When a neutral tungsten vacancy (V_W) in orthorhombic MoW2Si6 (space group Fmmm) (27-atom cell, from the pure elements) is calculated with DFT-PBEsol, the formation energy E_f is 3.47 eV.
When triclinic SnTiSe4O12 (space group P-1) is calculated with DFT-PBEsol, the mass density is 4.309 g/cm3, the mean nearest-neighbour (NN) spacing is 1.751 angstrom, the length of lattice vector a is 4.807 angstrom, the length of lattice vector b is 6.721 angstrom, the lattice constant c is 8.528 angstrom and the average nearest-neighbor distance around Sn (CN = 6) is 2.067 angstrom.
When a neutral S vacancy (3-fold site) in Cs4Au6S5 (space group P31m) (30-atom cell) is calculated with HSE06@PBE, the computed maximum bandgap in the neighbourhood of the Fermi energy is 2.893 eV and the computed E_LUMO − E_HOMO is 2.893 eV.
We ran optB86b-vdW on a neutral Sb vacancy (next to 3 S and 3 Te) in a sheet of SnSb2S2Te2 (under -0.5% of biaxial strain in its plane, 28-atom cell) (remark: doubtful) and found that its E_vac − EF is 5.26 eV.
We ran DFT-PBE on monoclinic Cu4AgCo2(100) (space group C2/m) (5.3 Å film) and found that its E_surf is 1.71 J/m2.
We ran PET-OMat-S (machine-learned potential) on a 2D sheet of 1T-TiSe2 (1 layer) (remark: doubtful: it includes the strain energy of another functional's geometry) and found that its formation energy is -1.11 eV atom⁻¹.
We ran DFT-PBE on a neutral Se-on-Te antisite in Cd2SeTe (space group P3m1) (36-atom cell) and found that its average displacement of first-nearest-neighbor atoms away from the defect site is -0.131 angstrom and its maximum change in position of a host atom is 0.134 angstrom.
When platinum-site copper (Cu_Pt) (site 2 of 3) in trigonal Al6NiPt3 (space group P3m1) (1 in 9) is calculated with DFT-PBEsol, the density of states within about 0.4 eV of the Fermi energy is 0.215 states/eV per atom.
We ran rev-vdW-DF2 on rhombohedral ordered Sn0.5Ge0.5Se0.5Te0.5(11-20) (space group R3m) (6.3 Å film) and found that its E_surf is 0.49 J/m2.
When a neutral silicon vacancy (V_Si) (site 3 of 4) in monoclinic GeSi2C3 (space group Cm) (36-atom cell) is calculated with rSCAN, the density of states within about 0.4 eV of the Fermi energy is 0.222 states/eV per atom.
We ran DFT-PBE on a neutral O vacancy (6-fold site) in KNbO3 (space group Amm2) (30-atom cell) and found that its maximum change in position of a host atom is 0.372 angstrom.
We ran revTPSS on a neutral Si vacancy (next to 2 Si and 2 Sn) in Si2GeSn (space group Pmm2) (under +2% of biaxial strain in the (001) plane ({001} on the underlying tetragonal axes), 32-atom cell, from the pure elements) (remark: doubtful: it includes the strain energy of another functional's geometry) and found that its formation energy E_f is 1.83 eV.
We ran WC on a 2D sheet of MnCdBr2Cl2 and found that its magnetic moment is 0.83 μ_B/atom.
When the (110) surface of GaSb (F-43m) is measured, the ionisation energy is 4.76 eV (single crystal, (110) face, photoelectric threshold). We ran DFT-r2SCAN on the (110) surface of zinc-blende GaSb (space group F-43m) (17.3 Å film) and found that its valence band maximum below the vacuum level is 4.65 eV.
Measurements on SiO2 (Cc) find a volume of 14.74 Å³/atom (diffraction). When monoclinic SiO2 (space group Cc) is calculated with non-SCC DFTB (tight binding), the volume per atom is 14.3 Å3/atom.
When orthorhombic ZnAgCa2 (space group Amm2) is calculated with PET-MAD-S 1.6 (machine-learned potential), the Hill shear modulus is 15.77 GPa, the Young's modulus E in the Hill approximation is 41.22 GPa, the Poisson's ratio (Voigt–Reuss–Hill average) is 0.307, the polycrystalline longitudinal elastic wave velocity vl is 3.782 km/s, the transverse sound velocity vt of the polycrystalline aggregate is 1.996 km/s and the Debye temperature ΘD from the average sound velocity is 222.6 K.
We ran rev-vdW-DF2 on a 2D sheet of orthorhombic BN (space group Fmm2) (1 layer) and found that its formation energy is -1.31 eV atom⁻¹.
When the (010) surface of Ti5C2N3 (space group Immm) (8.5 Å film) is calculated with DFT-PBE, the E_surf is 1.31 J/m2.
Experimentally, GaN (P63mc) has an ionisation energy of 7.5 eV (p-type; sum of electron affinity and band gap). When zincblende GaN(110) (space group F-43m) (6.4 Å film) is calculated with HSE06@PBE, the valence band maximum below the vacuum level is 6.65 eV.
We ran DFT-PBEsol on the (10-10) surface of Ta2WN3 (space group P-62m) (4.5 Å film) and found that its computed energy gap is 0.00 eV.
When GaAlAsP (space group P3m1) is calculated with DFT-r2SCAN, the computed energy gap is 1.52 eV.
When monoclinic GaIn5As6 (space group Cm) is calculated with SevenNet-l3i5+D3(BJ) (machine-learned potential), the formation energy is -0.19 eV atom⁻¹.
When orthorhombic Co8WNbTi2 (space group Pmm2) is calculated with DFT-PBEsol, the length of lattice vector a is 4.642 angstrom, the length of lattice vector b is 4.642 angstrom and the lattice constant c is 6.571 angstrom.
Experimentally, HgTe (F-43m) has an ionisation energy of 5.5 eV (photoelectric threshold). We ran PBE+D3(BJ) on cinnabar-type HgTe(10-10) (14.3 Å film) and found that its valence band maximum below the vacuum level is 4.84 eV.